1. Y2RhGa3 (Cm): r2SCAN+rVV10 ΔEf -0.84 eV per atom
2. Co21Ge2B6 (Fm-3m): r²SCAN lowest antisite pair formation energy 0.53 eV
3. CeCuGeH (P-3m1): HSE06 volume per atom 16.3 Å3/atom
4. Ca5Nb4O15 (P-3c1): r²SCAN theoretical density 4.53 g/cm3, energy above the convex hull of competing phases 5 meV/atom, cohesive energy of the solid 6.49 eV per atom
5. YInS3 (P21/m): the study of doping limits (r2SCAN, against HSE06's band edges) EC − EF at the n-type doping limit 0.12 eV, VBM-referenced Fermi energy at the hole-doping limit 1.12 eV
6. NbW7 (Im-3m), (110) surface: r²SCAN E_surf 3.40 J/m^2
7. La3YO6 (R-3), magnesium dopant on an yttrium site: the study of a defect (r2SCAN, against HSE06's band edges, with one trapped carrier's self-interaction removed) formation energy of the defect with the Fermi level at mid-gap, under growth conditions that favour it 0.32 eV
8. Ca3Ga11 (Immm): r²SCAN theoretical density 5.36 g/cm3, energy above the convex hull of competing phases 48 meV/atom, cohesive energy of the solid 3.07 eV per atom, DOS at the Fermi level 0.33 per eV per atom
9. monoclinic Fe2(SO4)3: r2SCAN+U theoretical density 3.18 g/cm3, energy above the convex hull of competing phases -155 meV/atom; vs measured: Fe2(SO4)3 (rhombohedral, R-3): density = 3.06 g/cm³ (single crystal)
10. AgP2 (P21/c): HSE06 computed Eg (direct) 1.36 eV, computed band gap in the presence of spin-orbit coupling 1.23 eV
11. CuAlGeSe4 (I-4): r²SCAN theoretical density 4.86 g/cm3, energy above the convex hull of competing phases -5 meV/atom, cohesive energy of the solid 3.64 eV per atom; vs measured: CuAlGeSe4 (tetragonal): density = 4.75 g/cm³ (experimental density)
12. Ag3PS4 (Pmn21): QSGW with the vertex bandgap Eg (QSGW + vertex) 2.63 eV, smallest direct gap in vertex-corrected quasiparticle self-consistent GW 2.63 eV; vs measured: band gap = 2.43 eV (powder, diffuse reflectance), optical gap = 2.43 eV (at room temperature, by diffuse reflectance)
13. chalcopyrite CuAlS2 (I-42d), neutral Cu vacancy: r2SCAN with the RPA's correction Cu vacancy formation energy with RPA correction 1.04 eV
14. Bi2(SeO3)3 (Pnma), (110) surface: r²SCAN E_surf 0.31 J/m^2
15. Cd2Pb2As3P (C2), (100) surface: r2SCAN+rVV10 E_surf 0.53 J/m^2
16. K2BeO2 (P21/c), neutral beryllium vacancy: r²SCAN vacancy-induced Δμ_tot 0.00 Bohr magnetons